DFT results

When MgZn2Al3 (Cmmm) is calculated with PBEsol+D3(BJ), the E_form is 0.0 eV atom⁻¹.
We ran DFT (PBEsol) on RhPt3 (Pm-3m) and found that its lowest zone-center optical phonon frequency (negative if imaginary) is 132.1 cm-1.
When ordered Ga0.2Al0.8As0.2Sb0.8 (R3m) ((0001) biaxial strain, ε∥ = +3%, ε⊥ = 0) is calculated with PET-MAD-S 1.6 (machine-learned potential), the lowest zone-center optical phonon frequency (negative if imaginary) is 37.50 cm-1.
We ran PET-MAD-S 1.6+D3(BJ) (machine-learned potential) on delafossite silver aluminium oxide (R-3m) (ε_biax = +1.6% in the (0001) plane) and found that its elastic strain energy is 6.426 meV atom⁻¹ and its mean in-plane normal stress in the tension-positive convention is 5.690 GPa.
When TiTaNb (P3m1) is calculated with PET-OMat-S (machine-learned potential), the modulus of rigidity (Hill average) is 34.55 GPa, the polycrystalline Young's modulus (Hill) is 96.14 GPa, the elastic stiffness coefficient c11 is 190.4 GPa, the elastic stiffness coefficient c12 is 130.9 GPa, the elastic stiffness coefficient c13 is 120.5 GPa and the elastic stiffness coefficient c33 is 203.6 GPa.
When α-VIr (-1% strain applied along the [100] axis) is calculated with HSEsol, the lowest zone-center optical phonon frequency (negative if imaginary) is 133.2 cm-1.
We ran SOGGA11 on TiRhCoNi (Pmmm) and found that its DOS near EF (about ±0.4 eV) is 1.098 states/eV per atom, its electron spin polarization in an energy window around EF is -32.43 %, its highest spin magnetic moment among all atomic sites is 1.132 μB and its energy relative to the composition-weighted average of TiRhCo2 and TiRhNi2 in their P4/mmm forms is 3.382 meV atom⁻¹.
We ran DFT (PBEsol) on Sn3P4 (P-43m) (on the lattice of Ge3P4) and found that its DOS near EF (about ±0.2 eV) is 0.122 states/eV per atom.
When NiAgTe (F-43m) is calculated with PBEsol+DMFT, the largest persistent d-electron local moment in the paramagnet is 0.166 μB, the maximum instantaneous local moment of a d shell is 0.963 μB and the m*/m_band is 1.534.
We ran DFT (PBEsol) on CaMgHfZrN4 (P2/m) (remark: doubtful) and found that its average high-frequency dielectric constant is 9.336 and its static refractive index n(0) averaged over directions is 3.055.
When MoSiB4 (P6/mmm) is calculated with DFT (r2SCAN), the volume is 9 Å3/atom.
When ordered Na0.5Li2.5H2At (C222) is calculated with optB86b-vdW, the theoretical min. direct gap is 3.253 eV.
Experiment gives Ag3AuTe2 (I4132) a volume of 23.30 Å³/atom (diffraction). When Ag3AuTe2 (R32) is calculated with DFT (r2SCAN), the volume is 25 Å3/atom.
We ran DFT (PBEsol) on TiAuZnGa (Pmmm) and found that its volume is 15 Å3/atom.
We ran PET-MAD-S 1.6 (machine-learned potential) on Mg8Te7O (P3m1) and found that its transverse sound velocity vt of the polycrystalline aggregate is 1.932 km/s and its θD^el is 208.5 K.
When TiW3 (Immm) (lattice parameters set to TiCr3 values) is calculated with r2SCAN+rVV10, the DOS near EF (about ±0.2 eV) is 0.465 states/eV per atom and the avg. Fermi velocity vF is 7.308 10⁵ m/s.
When Ir6Al2B (Fm-3m) is calculated with DFT (PBEsol), the K0 is 294 GPa.
We ran r2SCAN+rVV10 on CdPb3SeTe3 (R3m) and found that its volume is 31 Å3/atom.
We ran WC on ErPtBi (F-43m) (ε_biax = +2% in the (001) plane) (remark: doubtful: the run may have ended in a false, metastable or unconverged electronic or spin state) and found that its magnetic moment is 0.9 μ_B/atom.
When CuSbS (Pmn21) is calculated with DFT (r2SCAN), the θD^el is 234.8 K.
We ran hybrid DFT (HSE06) on Hf2TaNbC4 (P2/m) and found that its volume is 12 Å3/atom.
In experiments on NaCl (Fm-3m), the band gap is 8.5 eV (rock-salt, approximate). When rock-salt NaCl (Fm-3m) is calculated with WC, the theoretical min. direct gap is 5.027 eV.
We ran SOGGA on YLaNi4Ga2 (P-6m2) and found that its E_form is -0.5 eV atom⁻¹.
We ran PET-MAD-S 1.6 (machine-learned potential) on Al3NP2 (P-4m2) (+1.5% strain applied along the [001] axis) and found that its elastic strain energy is 1.209 meV atom⁻¹ and its uniaxial tensile stress (negative in compression) is 1.632 GPa.